Formula & Space group & experiment & Method & Remark & Average volume per atom [Å³/atom] \\
\hline
Cu3 Ga2 Mg1 & P6$_{3}$/mmc & - & GGA-PBEsol & - & 14 \\
Ca1 Pd4 Sn2 & I4/mcm & - & GGA-PBEsol & - & 19 \\
SrMoW5S8 & P1 & - & MACE-MPA-0 (machine-learned potential) & - & 19 \\
B6 C1 Li1 & Amm2 & - & PET-MAD-S 1.6 (machine-learned potential) & - & 7 \\
Ga1 S2 Sb1 & R$\bar{3}$m & - & GGA-PBEsol & - & 21 \\
Cs1 La1 S1 Te1 & R3m & - & r²SCAN & - & 38 \\
C1 Co4 Fe2 Ge2 & I4/mmm & - & PET-OMat-S (machine-learned potential) & - & 11 \\
W3CrB4 & Imm2 & - & r²SCAN & - & 10 \\
Al1 Ga4 Ir1 & I4/mcm & - & GGA-PBEsol & - & 16 \\
PdPt2NiS8 & C2/m & - & r2SCAN+D3(BJ) & - & 19 \\
AuZn5 & P21/m & - & PET-MAD-S 1.6 (machine-learned potential) & doubtful & 15 \\
Pd8 Pt2 Rh1 & C2/m & - & PET-OMat-S (machine-learned potential) & - & 15 \\
ordered PbSe$_{0.75}$Te$_{0.25}$ & Fmmm & - & GGA-PBEsol & - & 30 \\
K1 Li1 Se1 & P4/nmm & volume 24.62 Å³/atom (diffraction) & GGA-PBEsol & - & 24 \\
K2N2Cl & C2/m & - & PET-MAD-S 1.6 (machine-learned potential) & - & 24 \\
Al3 Ga2 In1 P2 Sb4 & P1 & - & GGA-PBEsol & - & 26 \\
As1 B4 P1 Sb2 & R3m & - & GGA-PBEsol & - & 15 \\
Mo2Co3Si4 & Imm2 & - & r²SCAN & - & 14 \\
Ni2 Sn1 Tb2 & P4/mbm & - & MACE-MPA-0 (machine-learned potential) & - & 20 \\
Ag3 W5 & Immm & - & GGA-PBEsol & - & 16 \\
Al1 Bi3 Cd3 Ga2 Te3 & Cm & - & HISS & - & 33 \\
Br3 Cl1 Cs2 Hg1 & Immm & - & PET-OMAD-S+D3(BJ) (machine-learned potential) & - & 35 \\
Pb7Sn2 & P-31m & - & r²SCAN & - & 30 \\
ordered PbSe$_{0.375}$Te$_{0.625}$ & P2/m & - & r²SCAN & - & 33 \\
Cl4 Ga1 O1 Ta1 & P1 & - & rev-vdW-DF2 & - & 23 \\
In2 Ni6 Sb1 Sn1 & P$\bar{6}$m2 & - & GGA-PBEsol & - & 15 \\
gallium orthoniobate & I4$_{1}$md & GaNbO4 (C2): volume 12.59 Å³/atom (diffraction) & r²SCAN & - & 11 \\
Ag2 Cd1 S2 Se2 Si1 & Fmm2 & - & r²SCAN & - & 24 \\
Cr1 Mo1 N1 Pd1 W1 & Pmmm & - & MACE-MPA-0 (machine-learned potential) & - & 13 \\
CrB-type LaGa & Cmcm & - & r²SCAN & - & 28 \\
Mo1 Ta5 W6 & Immm & - & SevenNet-0 (machine-learned potential) & - & 17 \\
ordered Ru$_{2}$Ta$_{1.5}$Nb$_{0.5}$C$_{3}$ & P1 & - & GGA-PBEsol & - & 12 \\